(11-20) ordered Ga0.5Al0.5As surface in P3m1, 10.0 Å thick layer by PBE+D4 -> VBM depth below vacuum 5.3 eV
(010) TaW surface in Cmme, 4.6 Å thick layer by r2SCAN -> γ_surf 3.0 J/m^2
(11-20) ordered Mg0.5Zn0.5O surface in R-3m, 9.1 Å thick layer by PBE -> mean nearest-neighbour (NN) spacing 2.053 Å, slab thickness between the outermost nuclei 7.521 Å, minimum atomic pair distance r_min 1.999 Å
MgZnSSe in P3m1, (11-20) surface, 4.1 Å film by HSEsol -> CBM depth below vacuum 3.0 eV
(11-20) ordered Sc0.5In0.5N surface in P3m1, 5.3 Å thick layer by r2SCAN+D3(BJ)-ATM -> VBM depth below vacuum 4.5 eV
MoAsF in R3m, atomically thin sheet, 1-layer by PBE+D3(BJ) (remark: doubtful) -> VBM depth below vacuum 5.7 eV
NbMoAlC in P-6m2, neutral C interstitial, 32-atom cell, from the pure elements by PET-OMat-S (machine-learned potential) -> ΔE_f 1.0 eV
Na2Pt in Cmcm, Au atom occupying a Pt lattice site (Au(Pt)), biaxial ε_∥ = +1.5% on (10-10), doping level 1/8 by PBE -> lattice parameter a 5.014 Å, cell length c 6.226 Å, average distance from the dopant site to its 11 nearest neighbors 3.213 Å, ΔV_atom/V_atom 0.476 %
Nb (niobium), (001) thin film, thickness ~12 Å, Mo replacing the outermost Nb atoms by r2SCAN+rVV10 (remark: doubtful) -> work function Φ 3.8 eV
Ca2PbO4 (calcium plumbate) in Pbam, (010) surface plane, 9.7 Å thick layer by HSE06@PBE -> calculated minimum direct energy gap 3.186 eV
Hf4ZrTiN6 in C2/m by WC -> calculated E_g 0.0 eV
(110) Cu4Zn surface in I4/m, 4.1 Å thick layer by RPBE (remark: doubtful: it includes the strain energy of another functional's geometry) -> γ_surf 1.3 J/m^2
(110) PdFe3 surface in Fm-3m, 6.2 Å thick layer by SevenNet-l3i5 (machine-learned potential) -> γ_surf 2.5 J/m^2
(11-20) In3GaAlAs5 surface in R3m, 6.3 Å thick layer by PBEsol -> γ_surf 0.6 J/m^2
Al6C3SeS2 in P31m, (10-10) surface, 10.4 Å film by PBE -> CBM depth below vacuum 3.1 eV
(10-11) Au2In3Sn surface in R-3m, 12.0 Å thick layer by PBEsol -> γ_surf 0.7 J/m^2
MoReS4 in Cm, sheet, 3 layers by LDA -> DOS within ~0.2 eV of E_F 0.423 states/eV per atom
Al4As3PO16 in I-4 by PBEsol -> electron band mass 0.64 m_e
La2Y2N3F3 in Pm by HSE06@PBE -> calculated E_g 3.0 eV
Al4Zr2C5 in R-3m by r2SCAN -> DOS within ~0.4 eV of E_F 0.152 states/eV per atom
(11-20) RuMo surface in R-3m, 6.9 Å thick layer by PBE -> work function Φ 4.2 eV
L12 Ni3Pd by r2SCAN -> magnetic moment per atom 0.7 μB/atom; vs lab value: Ni0.75Pd0.25 (alloy, Fm-3m): saturation moment per atom = 0.59 μB
zinc-blende GaSb in F-43m, (110) surface, 4.3 Å film by PBEsol -> CBM depth below vacuum 3.9 eV; vs lab value: electron affinity = 4.06 eV (single crystal, (110) face, photoelectric threshold minus gap)
(100) FeCoN surface in Pmn21, 7.0 Å thick layer by PBE -> work function Φ 4.6 eV